DFT results

r2SCAN gives NiFe (Pm-3m, No. 221) a volume of 11.5 Å³ per atom. As measured, NiFe (P4/mmm) has a volume of 11.49 Å³/atom (diffraction).

rev-vdW-DF2 predicts that TaMoS4 (P-6m2, No. 187) (under biaxial strain of +1.5% in the (0001) plane, other dimensions fixed) has a mean distance to the nearest neighbour of 2.455 Å, a shortest distance from Ta to its first shell of neighbours of 2.471 Å and a longest distance from Ta to its first shell of neighbours of 2.471 Å.

PET-OMat-S (machine-learned potential) gives MnCoB2 (Pmn21, No. 31) a volume of 8.1 Å³ per atom.

LDA gives SiGe (P63/mmc) a volume of 17.2 Å³ per atom.

PBE gives SrAg4PBi (R3m, No. 160) a density of states within about 0.2 eV of the Fermi level of 0.194 states/eV per atom.

rev-vdW-DF2 gives Sr2SbNbO6 (Pmm2) a formation energy of -2.60 eV per atom.

r2SCAN gives CsCl-type InRh (Pm-3m, No. 221) a density of states within about 0.2 eV of the Fermi level of 0.524 states/eV per atom and a mean Fermi velocity of 4.003 10⁵ m/s.

PBE predicts that LuGa2AlO6 (R3, No. 146) (in the ScGa2AlO6 lattice) has a mean electron effective mass of 0.34 electron masses.

PBE+D3(BJ) predicts that 1T-tin(IV) sulfide (-1% equibiaxial strain in (0001)) has a lowest optical phonon at the zone centre (negative if imaginary) of 205.1 cm⁻¹.

PET-OMAD-S (machine-learned potential) gives L10 PtZn (P4/mmm) an elastic constant C44 of 80.13 GPa, a Poisson's ratio (Hill average) of 0.340, a longitudinal speed of sound in a polycrystal of 4.221 km/s, a transverse speed of sound in a polycrystal of 2.081 km/s and an elastic Debye temperature of 289.0 K.

LAK gives GeSiCSn (R3m) a density of states within about 0.2 eV of the Fermi level of 0.321 states/eV per atom and a mean Fermi velocity of 9.174 10⁵ m/s.

SevenNet-0 (machine-learned potential) predicts that ordered Hf0.5Ti0.5Se2 (P21/m, No. 11) (ordered P21/m structure with 25% unlike-atom pairs) has an energy relative to the P21/m order with 50% unlike pairs of -4.400 meV/atom.

PBE gives YScBN3 (P3m1, No. 156) (remark: doubtful: it includes the strain energy of another functional's geometry) a formation energy of -0.53 eV per atom.

PBE gives hafnium monocarbide (Fm-3m, No. 225) (in the TiC lattice) a bulk modulus of 516 GPa. Experiment gives unstrained HfC (B1 NaCl, Fm-3m) a bulk modulus of 242 GPa (298 K).

PBE predicts that a free-standing 2D crystal of scandium(III) chloride has an ionization potential of 8.20 eV.

GW (G0W0@LDA) gives half-Heusler lithium zinc nitride a calculated smallest direct gap of 1.686 eV. Experimentally, it has a band gap of 1.91 eV (at an unstated temperature).

LDA gives SnSiO3 (R32, No. 155) (remark: doubtful: it includes the strain energy of another functional's geometry) a formation energy of -2.03 eV per atom.

PBE gives Ba2GaVO6 (Pmm2, No. 25) (remark: doubtful) a hole mass (harmonic mean over directions) of 1.497 m_e.

PET-OMat-S (machine-learned potential) gives LaNi2GaSi (I4mm, No. 107) a shear modulus (Hill average) of 26.18 GPa, a Young's modulus (Hill average) of 72.32 GPa, an elastic constant C11 of 158.2 GPa, an elastic constant C12 of 58.89 GPa, an elastic constant C13 of 90.28 GPa and an elastic constant C33 of 116.5 GPa.

AM05 predicts that anti-CdCl2-type cesium monoxide (R-3m, No. 166) (-1% equibiaxial strain in (0001)) has a volume of 35.2 Å³ per atom. When unstrained Cs2O (R-3m) is measured, the volume is 33.10 Å³/atom (diffraction).

PBEsol gives defect chalcopyrite cadmium aluminum sulfide (I-4, No. 82) (P = 2 GPa) a volume of 21.1 Å³ per atom. In the lab, CdAl2S4 (I-4) at ambient pressure shows a volume of 22.82 Å³/atom (diffraction).

BLYP predicts that Sc2PBr3 (P4/mmm, No. 123) has a bulk modulus of 51 GPa.

HSE06@PBE gives K2InBO4 (F-43m, No. 216) a calculated band gap of 3.76 eV.

PBEsol gives NaTlO (P63mc, No. 186) (+1% equibiaxial strain in (0001)) a lattice constant a of 3.502 Å, a lattice constant c of 11.38 Å, a density of 6.690 g/cm³, a mean distance to the nearest neighbour of 2.359 Å, a shortest distance from Tl to its first shell of neighbours of 2.464 Å and a longest distance from Tl to its first shell of neighbours of 2.464 Å.

PBEsol predicts that ordered Al0.5Ga0.5P (P-4m2, No. 115) (-2.25% [110] uniaxial strain) (remark: without LO-TO splitting) has a highest zone-center phonon frequency of 437 cm⁻¹.

PBEsol predicts that a sheet of InGaS2 (-3% biaxial strain in its plane) has a mean distance to the nearest neighbour of 2.399 Å, a height between the outermost atoms of 5.028 Å, a shortest distance from S to its first shell of neighbours of 2.336 Å and a longest distance from S to its first shell of neighbours of 2.462 Å.

PBEsol gives Hf5CN4 (R-3m, No. 166) a formation energy of -1.79 eV per atom.

PBEsol+D3(BJ)-ATM predicts that ZrTiO4 (I-4m2) (+2% biaxial strain in the (001) plane) (remark: without LO-TO splitting) has a highest zone-center phonon frequency of 623 cm⁻¹. In the lab, unstrained ZrTiO4 (alloy, Pbcn) shows a highest zone-centre phonon of 799 cm⁻¹ (Raman spectroscopy).

rigid-ion Morse (force field) gives FeAlO3 (R32, No. 155) a bulk modulus of 253 GPa.

PBEsol gives AuCu3-type ThSn3 (under biaxial strain of -3% in the (001) plane, other dimensions fixed) a density of states within about 0.2 eV of the Fermi level of 0.679 states/eV per atom, a mean Fermi velocity of 5.845 10⁵ m/s, an energy relative to the unstrained cell of 26.56 meV/atom and a mean in-plane stress, positive in tension of -6.029 GPa.

PBEsol predicts that ordered GeSe0.5Te0.5 (Cm, No. 8) has a calculated band gap of 0.18 eV.

SevenNet-l3i5 (machine-learned potential) gives ordered Ta0.5Nb0.5C (P-3m1, No. 164) a volume of 12.0 Å³ per atom.